First-principles data

compound & space group & case & functional & remark & cell volume per atom [Å³/atom] & observed \\
\hline
BCo$_{2}$FeSn & P4/mmm & - & DFT (LDA) & doubtful & 10.8 & - \\
tetragonal tungsten silicide & - & - & DFT-PBE & - & 13.6 & volume 13.48 Å³/atom (diffraction) \\
Co$_{2}$Ni$_{2}$PdPt$_{3}$ & Pmm2 & - & SevenNet-0 (machine-learned potential) & - & 13.4 & - \\
Y2MnNiCo2 & Pmna & 2 + 2 superlattice & DFT-PBEsol & - & 14.8 & - \\
CoFeNiPt & Pmmm & - & PET-OMat-S (machine-learned potential) & - & 12.4 & - \\
FeCoPt4Ni2 & Pmmm & 2 + 2 superlattice & PET-OMat-S (machine-learned potential) & - & 13.2 & - \\
AsGePZn & I2$_{1}$2$_{1}$2$_{1}$ & SL with (m, n) = (1, 1) & DFT (LDA) & - & 20.9 & - \\
chalcopyrite copper thiogallate & I$\bar{4}$2d & - & PET-OMAD-S (machine-learned potential) & - & 18.3 & volume 18.75 Å³/atom (diffraction) \\